crystal, space group, case, theory, remark, result, expt.
trigonal ordered In0.625Ga0.25Sc0.125N, "P3m1, trigonal", -, PBE0, -, calculated Eg^dir 1.946 eV, -
triclinic C4H9NO2Se, "P-1, triclinic", on the lattice of C4H9NO2S, r²SCANh, -, calculated Eg^dir 5.143 eV, -
monoclinic HgPb2S2Cl2, "C2/m, monoclinic", -, DFT-LDA, -, calculated Eg^dir 2.079 eV, -
Hg2Zn5Te7, I-4m2, -, hybrid DFT (HSE06), -, calculated Eg^dir 1.179 eV; hole effective mass (harmonic mean over directions) 0.233 m_e, -
trigonal HgCd5S5Te, "P3m1, trigonal", -, M08-HX, -, calculated Eg^dir 2.580 eV, -
triclinic NO2, "P-1, triclinic", -, HSE06+D3, -, calculated Eg^dir 4.327 eV, -
LiLuNiPb, F-43m, +1% biaxial strain in the (001) plane, PBE0-1/3, "doubtful: the k-points may have missed a band edge, or a crossing of bands", calculated Eg^dir 1.485 eV, -
monoclinic CdAgCuSiSe2Te2, "C2, monoclinic", on the lattice of CuAgZnSiSe2Te2, hybrid DFT (HSE06), -, calculated Eg^dir 1.236 eV, -
trigonal PtZnF6, "P-31c, trigonal", -, hybrid DFT (HSE06), -, calculated Eg^dir 4.353 eV, -
beta-quartz SiO2, -, -1.2% uniaxial strain along [0001], DFT (r2SCAN), -, calculated Eg^dir 6.546 eV, "unstrained SiO2 (P42/mnm): optical gap = 8.75 eV (single crystal, 290 K, optical absorption threshold)"
orthorhombic AlIn2Sb3, "Imm2, orthorhombic", -, AM05, -, calculated Eg^dir 0.251 eV, -
triclinic C4H5IN2O, "P-1, triclinic", -3% biaxial strain in the (010) plane, HSE06+D3, -, calculated Eg^dir 4.934 eV; elastic strain energy 2.308 meV atom⁻¹; mean in-plane stress σ∥ (positive = tensile) -0.890 GPa, -